Relaxed structures from a DFT study of interstitial N in TiO2 (P42/mnm)

They can include metastable forms and reference structures, such as a clean host or a free molecule. Learned potentials proposed many of the starting structures, and made any amorphous part.

A periodic cell (NO52Ti26, charge +5), relaxed in r2SCAN with forces of up to 0.25 eV/Å left:
79
Lattice="9.1927 0 -2.9531 0 4.5963 -8.8593 4.5963 9.1927 0" pbc="T T T"
O 8.365 5.475 -10.392
O 10.027 8.251 -10.36
Ti 6.963 6.811 -10.321
Ti 11.495 11.442 -10.304
O 10.12 12.824 -10.334
O 8.279 10.12 -10.249
O 10.586 5.941 -8.859
O 1.552 5.954 -8.897
O 6.029 5.966 -8.861
O 7.784 7.793 -8.867
Ti 4.707 9.219 -8.89
O 6.012 10.608 -8.879
Ti 4.698 4.456 -8.793
Ti 9.135 4.481 -8.845
Ti 9.279 9.101 -8.769
O 10.627 10.526 -8.842
O 7.787 12.404 -8.847
O 12.38 12.359 -8.843
O 3.236 7.866 -8.731
Ti 4.691 13.598 -8.738
O 8.29 5.526 -7.453
O 3.747 5.517 -7.414
Ti 2.199 6.83 -7.369
Ti 11.429 6.828 -7.415
Ti 6.818 6.971 -7.418
O 5.509 8.322 -7.354
O 3.74 10.129 -7.384
O 8.327 10.066 -7.368
Ti 6.933 11.327 -7.393
O 5.512 12.82 -7.353
O 5.478 3.644 -7.336
O 10.076 8.243 -7.326
O 12.927 10.035 -7.308
Ti 11.473 11.393 -7.306
Ti 9.052 4.728 -6.042
O 3.195 3.235 -5.941
O 7.701 3.266 -5.921
Ti 4.568 4.752 -5.949
O 10.572 5.892 -5.863
O 6.047 5.954 -5.904
O 3.151 7.801 -5.873
O 7.813 7.762 -5.899
Ti 4.489 9.221 -5.948
O 6.036 10.603 -5.859
Ti 9.134 9.161 -5.827
O 10.629 10.547 -5.839
N 9.574 1.993 -4.971
O 8.592 1.312 -4.572
O 9.885 3.143 -4.562
Ti 2.418 2.443 -4.544
O 5.522 8.213 -4.503
Ti 6.665 2.505 -4.41
O 0.846 3.671 -4.393
O 5.367 3.717 -4.412
O 8.346 5.439 -4.41
O 3.672 5.516 -4.423
Ti 6.977 6.827 -4.443
Ti 11.404 6.784 -4.377
O 10.076 8.242 -4.431
O 8.284 10.098 -4.372
Ti 4.555 8.781 -3.121
O 6.081 1.337 -2.992
O 7.818 7.776 -2.961
O 12.391 7.809 -2.982
Ti 9.311 9.153 -2.956
O 3.128 3.21 -2.919
O 7.711 3.257 -2.94
Ti 4.582 4.711 -2.909
O 10.586 5.903 -2.936
O 5.995 6.008 -2.944
O 3.128 7.717 -2.926
O 1.172 1.41 -2.82
Ti 9.016 4.674 -2.765
O 3.82 0.851 -1.478
O 5.418 3.644 -1.486
Ti 6.947 7.013 -1.48
O 5.478 8.332 -1.511
O 3.698 5.5 -1.439
Ti 2.808 2.307 -1.315

A periodic cell (NO52Ti26, charge +5), relaxed in HSE06 with forces of up to 0.18 eV/Å left:
79
Lattice="9.1927 0 -2.9531 0 4.5963 -8.8593 4.5963 9.1927 0" pbc="T T T"
O 8.28 5.515 -10.388
Ti 6.852 6.91 -10.27
O 10.109 8.335 -10.347
O 8.238 10.015 -10.321
Ti 11.566 11.724 -10.26
O 10.115 13.008 -10.331
Ti 9.143 4.757 -8.946
O 1.38 6.045 -8.883
O 5.983 6.03 -8.868
O 10.585 6.041 -8.894
O 3.173 7.802 -8.892
O 7.773 7.774 -8.875
Ti 9.286 9.323 -8.887
O 5.961 10.603 -8.854
O 10.588 10.664 -8.9
O 7.767 12.366 -8.896
O 12.383 12.452 -8.86
Ti 4.596 4.492 -8.813
Ti 4.597 9.104 -8.843
O 0.872 3.744 -7.407
O 5.464 3.697 -7.391
O 3.685 5.491 -7.396
O 8.329 5.528 -7.378
Ti 2.397 6.839 -7.408
Ti 6.918 6.94 -7.447
Ti 11.412 6.955 -7.447
O 5.431 8.326 -7.388
O 10.035 8.328 -7.374
O 3.627 10.121 -7.442
O 8.268 10.114 -7.421
O 12.862 10.144 -7.406
Ti 6.805 11.625 -7.351
Ti 11.461 11.5 -7.312
Ti 9.358 4.586 -6.077
O 10.682 5.979 -5.961
Ti 8.972 9.229 -6.042
Ti 4.461 9.308 -5.975
O 3.174 3.197 -5.918
O 7.765 3.248 -5.898
Ti 4.52 4.598 -5.865
O 5.989 5.978 -5.935
O 3.167 7.822 -5.933
O 7.666 7.867 -5.938
O 5.978 10.631 -5.926
O 10.588 10.584 -5.897
Ti 6.556 6.944 -4.553
Ti 11.779 6.884 -4.57
Ti 2.293 2.25 -4.46
Ti 6.894 2.308 -4.501
O 0.904 3.727 -4.482
O 3.723 5.518 -4.452
O 5.464 3.703 -4.444
O 10.047 3.775 -4.431
O 8.486 5.953 -4.392
O 9.858 7.886 -4.4
O 5.446 8.369 -4.444
O 8.293 10.067 -4.425
O 12.895 10.111 -4.445
N 9.175 6.921 -3.718
O 6.004 1.423 -2.988
O 1.373 1.461 -2.975
O 3.18 3.202 -2.97
O 7.741 3.219 -2.991
Ti 4.592 4.537 -3.001
O 6.026 6.043 -2.985
O 10.146 6.238 -3.038
O 8.206 7.606 -3.031
O 12.344 7.789 -3.005
O 3.176 7.855 -2.994
Ti 4.614 9.3 -2.963
Ti 9.133 4.34 -2.853
Ti 9.188 9.503 -2.833
O 3.639 0.916 -1.473
Ti 2.237 2.399 -1.492
O 5.487 3.716 -1.5
O 3.708 5.479 -1.49
O 5.513 8.326 -1.538
Ti 6.821 6.731 -1.375
Ti 0.063 0.045 -0.086

A periodic cell (NO52Ti26, charge +5), relaxed in DD-RSH-CAM:
79
Lattice="9.1927 0 -2.9531 0 4.5963 -8.8593 4.5963 9.1927 0" pbc="T T T"
O 8.284 5.512 -10.381
Ti 6.855 6.915 -10.27
O 10.097 8.338 -10.35
O 8.239 10.014 -10.32
Ti 11.561 11.72 -10.259
O 10.115 13.011 -10.328
Ti 9.152 4.748 -8.941
O 1.381 6.047 -8.884
O 5.985 6.032 -8.867
O 10.587 6.044 -8.895
O 3.169 7.8 -8.891
O 7.768 7.772 -8.873
Ti 9.282 9.324 -8.882
O 5.966 10.604 -8.855
O 10.588 10.667 -8.901
O 7.763 12.364 -8.895
O 12.379 12.452 -8.864
Ti 4.588 4.499 -8.814
Ti 4.591 9.109 -8.842
O 0.873 3.748 -7.409
O 5.46 3.702 -7.393
O 3.684 5.487 -7.394
O 8.334 5.525 -7.381
Ti 2.395 6.842 -7.406
Ti 6.915 6.93 -7.45
Ti 11.416 6.957 -7.448
O 5.428 8.329 -7.391
O 10.034 8.333 -7.375
O 3.634 10.124 -7.435
O 8.271 10.112 -7.418
O 12.865 10.14 -7.406
Ti 6.803 11.619 -7.354
Ti 11.463 11.501 -7.319
Ti 9.36 4.588 -6.076
O 10.685 5.978 -5.964
Ti 8.97 9.225 -6.04
Ti 4.469 9.304 -5.974
O 3.171 3.194 -5.918
O 7.767 3.24 -5.902
Ti 4.524 4.591 -5.872
O 5.984 5.988 -5.93
O 3.161 7.822 -5.934
O 7.663 7.868 -5.942
O 5.982 10.635 -5.924
O 10.59 10.593 -5.902
Ti 11.776 6.874 -4.572
Ti 6.559 6.955 -4.555
Ti 2.298 2.254 -4.457
Ti 6.891 2.309 -4.504
O 0.906 3.728 -4.478
O 3.727 5.51 -4.452
O 5.464 3.705 -4.444
O 10.039 3.776 -4.43
O 8.485 5.963 -4.391
O 9.858 7.875 -4.4
O 5.442 8.371 -4.444
O 8.304 10.063 -4.422
O 12.897 10.109 -4.445
N 9.175 6.921 -3.72
O 6.007 1.43 -2.984
O 1.377 1.461 -2.973
O 3.18 3.199 -2.968
O 7.742 3.21 -2.988
Ti 4.589 4.536 -3.002
O 6.034 6.057 -2.989
O 10.134 6.238 -3.044
O 8.219 7.607 -3.036
O 3.177 7.845 -2.991
O 12.334 7.775 -3.008
Ti 4.612 9.301 -2.964
Ti 9.125 4.344 -2.854
Ti 9.201 9.5 -2.832
O 3.649 0.92 -1.478
Ti 2.236 2.393 -1.49
O 5.484 3.719 -1.497
O 3.713 5.477 -1.496
O 5.503 8.329 -1.532
Ti 6.821 6.733 -1.375
Ti 0.057 0.048 -0.079
